Simulation summary

| Formula | Symmetry | Case | Theory | Remark | Result | experimental value |
|---|---|---|---|---|---|---|
| Mg2InBi intermetallic | Pmmn | (100)-oriented surface, 10.5-Å-thick slab | DFT-HSE06 | - | vacuum work function 3.61 eV | - |
| Ta4Mo3 intermetallic | R3m | (11-20)-oriented surface, 11.3-Å-thick slab | SevenNet-0 (machine-learned potential) | - | surface energy 2.42 J/m² | - |
| Fe7Ir intermetallic | I4/mmm | (100)-oriented surface, 10.1-Å-thick slab | DFT-r2SCAN | - | D(E) averaged from about 0.2 eV below to about 0.2 eV above E_F 0.690 states/eV per atom; spin polarization P close to the Fermi level -60.77 %; maximum spin magnetic moment on a single atom 3.104 Bohr magnetons | - |
| TiPt2Zn2 intermetallic | C2/m | (100)-oriented surface, 9.2-Å-thick slab | r²SCAN+SOC | doubtful: it includes the strain energy of another functional's geometry | surface energy 1.76 J/m² | - |
| AuInSn intermetallic | F-43m | neutral In_Au, calculated in a cell of 24 atoms | DFT-r2SCAN | doubtful | D(E) averaged from about 0.4 eV below to about 0.4 eV above E_F 0.348 states/eV per atom | - |
| Sc15RuN16 | Im-3m | - | DFT-PBEsol | - | D(E) averaged from about 0.4 eV below to about 0.4 eV above E_F 0.201 states/eV per atom; spin polarization P close to the Fermi level -20.86 %; maximum spin magnetic moment on a single atom 0.506 Bohr magnetons | - |
| CuIn4 intermetallic | P4/nbm | (001)-oriented surface, 11.5-Å-thick slab | HSEsol | - | D(E) averaged from about 0.2 eV below to about 0.2 eV above E_F 0.419 states/eV per atom | - |
| HgSe (mercury selenide) | Cmc21 | - | Stillinger-Weber (force field) | - | V/N 28.1 Å^3/atom | HgSe (F-43m): volume = 28.07 Å³/atom (diffraction) |
| SbTe | P-3m1 | Mo_Sb (site 1 of 3), site fraction 1/18 | DFT (LDA) | - | calculated E_LUMO − E_HOMO 0.000 eV | - |
| CoNi3 intermetallic | R-3m | - | DFT-r2SCAN | - | lowest zone-centre optic mode frequency (negative when imaginary) 106.4 cm^-1 | - |
| BaMnPtO6 (barium manganese platinum oxide) | P312 | neutral Pt_Mn, calculated in a cell of 54 atoms | DFT-PBEsol | doubtful: the moment doesn't fit the electron count, so bands are partly filled on this k-mesh | net μ_spin per cell 3.43 Bohr magnetons; maximum spin magnetic moment on a single atom 1.699 Bohr magnetons | - |
| GeSe2 | I-42d | neutral V_Se, calculated in a cell of 30 atoms | DFT-HSE06 | - | calculated widest band gap in the vicinity of the Fermi level 2.029 eV; calculated E_LUMO − E_HOMO 2.029 eV | undoped GeSe2 (amorphous): optical gap = 2.18 eV (298 K, Tauc gap) |